NiAs-type CrSe: calculated and measured properties

Volume: lab: 17.97 Å³/atom (diffraction) | calculated: r2SCAN 19.25 Å³/atom; r2SCAN+rVV10 19 Å³/atom
Density: lab: 6.1 g/cm³ | calculated: r2SCAN+rVV10 5.72 g/cm³; r2SCAN 5.65 g/cm³